Calculated properties

| crystal | space group | case | experiment | theory | remark | result |
|---|---|---|---|---|---|---|
| Sn$_{2}$PbSSe$_{2}$ | I4/mmm | neutral missing S atom, 30-atom supercell | - | DFT-HSE06 | - | calculated widest DOS gap near the Fermi level E$_{F}$ 0.284 eV; calculated energy gap between occupied and unoccupied states 0.284 eV |
| ordered Sb$_{2}$SSe$_{0.5}$Te$_{1.5}$ | Cm | - | - | HSE06+D3(BJ) | - | CBM effective mass 0.87 mₑ |
| LaZnRhGe2 | I-4m2 | - | - | PET-OMat-S (machine-learned potential) | - | ΔH$_{f}$ -0.68 eV per atom |
| AgSc$_{3}$CdMg | I4/mmm | - | - | DFT-HSE06 | - | Debye characteristic temperature from elastic data 347.6 K |
| Ba5Mg4Ga | - | (110) film, about 9 Å thick ({110} on the underlying cubic axes) | - | DFT-PBEsol | - | DOS within ~0.2 eV of E$_{F}$ 1.099 states/eV per atom |
| SnPd(11-20) | P6$_{3}$/mmc | 8.1 Å thick film | - | EV93 | doubtful | DOS within ~0.2 eV of E$_{F}$ 0.545 states/eV per atom |
| Zn$_{3}$Au$_{2}$Ni | - | (101) film, ca. 9 Å thick, in the ordered crystal's own setting, outermost Au sites occupied by Pt | - | DFT-PBEsol | doubtful | vacuum work function 4.68 eV |
| RhTa | P4/mmm | - | - | PET-OMAD-S (machine-learned potential) | - | lowest zone-center optical phonon frequency (negative if imaginary) 140.4 cm⁻¹ |
| Si$_{8}$C$_{7}$Ge | F-43m | neutral missing C atom (site 2 of 2), 64-atom supercell | - | DFT (LDA) | doubtful | total spin moment per cell 0.247 Bohr magnetons; max. atomic spin moment m$_{s}$ 0.013 Bohr magnetons |
| NiPtHf$_{2}$Si$_{2}$ | R3m | - | - | r²SCAN-L | doubtful | CBM effective mass 1.03 mₑ |
| LaMg$_{4}$Ba$_{3}$ | P4/mmm | - | - | DFT-r2SCAN | - | mean atomic volume 38.9 Å³ per atom |
| InRuSc | - | (10-10) film, ca. 11 Å thick, in the ordered crystal's own setting, outermost In sites occupied by Si | - | DFT-r2SCAN | - | calculated bandgap 0.00 eV |
| Rb2CaCdF6 | Fm-3m | In substituting for Cd, 1 in 4 | - | DFT-HSE06 | - | calculated widest DOS gap near the Fermi level E$_{F}$ 5.178 eV; calculated energy gap between occupied and unoccupied states 0.973 eV; total spin moment per cell 1 Bohr magnetons; max. atomic spin moment m$_{s}$ 0.281 Bohr magnetons |
| SnLiAs(10-11) | R-3m | 7.2 Å thick film | - | DFT-HSE06 | - | calculated minimum direct band gap 0.890 eV |
| Al$_{5}$In$_{2}$Sb$_{7}$ | I-4m2 | neutral Sb antisite on the In site, 28-atom supercell | - | DFT-HSE06 | - | calculated widest DOS gap near the Fermi level E$_{F}$ 0.502 eV; calculated energy gap between occupied and unoccupied states 0.502 eV |
| InAl4P2As3 | Cm | neutral As vacancy (site 3 of 3), 30-atom cell | - | TASK | doubtful | total spin moment per cell 1 Bohr magnetons |
| hexagonal perovskite Ta$_{4}$Ba$_{5}$O$_{15}$ | - | Sc substitutional on Ta (3-fold site), substitution level 1/4 | undoped Ta4Ba5O15 (P-3m1): band gap = 3.98 eV (powder, UV-vis diffuse reflectance) | DFT-HSE06 | - | calculated widest DOS gap near the Fermi level E$_{F}$ 1.918 eV; calculated energy gap between occupied and unoccupied states 0.967 eV; total spin moment per cell 2 Bohr magnetons; max. atomic spin moment m$_{s}$ 0.567 Bohr magnetons |
| NbTe$_{5}$ | Cmcm | neutral missing Te atom (6-fold site), 36-atom host supercell, Nb-rich regime | - | HSE06+D3(BJ) | doubtful: it includes the strain energy of another functional's geometry | E$_{form}$ 0.62 eV |
| Hg$_{2}$CdSeTe$_{2}$ | I-4m2 | Sb substitutional on Te, substitution level 1/10 | - | DFT (LDA) | doubtful | total spin moment per cell 0.263 Bohr magnetons; max. atomic spin moment m$_{s}$ 0.059 Bohr magnetons |
| MoSTe | P6$_{3}$mc | N substitutional on S, substitution level 1/8 | - | r²SCAN+D3(BJ) | - | ΔE$_{sub}$ 1.89 eV |
| Ni$_{12}$PtFe$_{2}$Mn | I4/mmm | - | - | DFT-r2SCAN | - | DOS within ~0.4 eV of E$_{F}$ 0.722 states/eV per atom; spin polarisation near the Fermi level -57.91 %; max. atomic spin moment m$_{s}$ 3.782 Bohr magnetons |
| Ni$_{3}$Rh | - | (100) film, ~8 Å slab cut parallel to the {0001} planes of the hexagonal parent structure | - | DFT-r2SCAN | - | magnetization M 0.88 μB/atom |
| Pt$_{6}$FeV$_{2}$ | P-62m | - | - | SevenNet-0 (machine-learned potential) | not the ground state | K$_{0}$ 222 GPa |
| HfGaF5 | C2/c | Ta substituting for Hf, 1 in 4 | - | DD-RSH-CAM | doubtful | calculated widest DOS gap near the Fermi level E$_{F}$ 5.994 eV |
| SnGe5 | Cm | neutral Sn vacancy (site 2 of 2), 36-atom cell, Ge-rich | - | SevenNet-l3i5 (machine-learned potential) | - | E$_{form}$ 1.48 eV |
| Pt2AuZn7 | P3m1 | Al substituting for Pt (8-fold site), 1 in 6 | - | r²SCAN+rVV10 | - | ΔE$_{sub}$ 1.69 eV |
| W$_{2}$NbCN$_{2}$ | Amm2 | - | - | DFT-PBEsol | - | ΔH$_{f}$ -0.71 eV per atom |
| Fe$_{4}$Ti$_{3}$P$_{4}$ | Immm | Mn substitutional on Ti (6-fold site), substitution level 1/9 | - | DFT-r2SCAN | doubtful | max. atomic spin moment m$_{s}$ 3.919 Bohr magnetons |
| FeVNb$_{2}$ | P4/mmm | - | - | DFT-PBEsol | - | mean atomic volume 14.4 Å³ per atom |
| Ni2In3 | P-3m1 | Ir substituting for In (6-fold site), 1 in 18 | - | DFT-r2SCAN | - | unit-cell parameter a 4.370 Å; cell parameter along the c axis 5.260 Å; mean dopant-site bond length (CN = 6) 2.654 Å; relative variation of the volume per atom -1.131 % |
| Sc3Hf5N8 | R-3m | - | - | r²SCAN+SOC | - | DOS within ~0.4 eV of E$_{F}$ 0.250 states/eV per atom |
| Al$_{2}$Rh$_{4}$FeMn | P4/mmm | Mg substitutional on Mn, substitution level 1/4 | - | DFT-r2SCAN | - | unit-cell parameter a 4.237 Å; cell parameter along the c axis 5.995 Å; mean dopant-site bond length (CN = 8) 2.625 Å; relative variation of the volume per atom 0.139 % |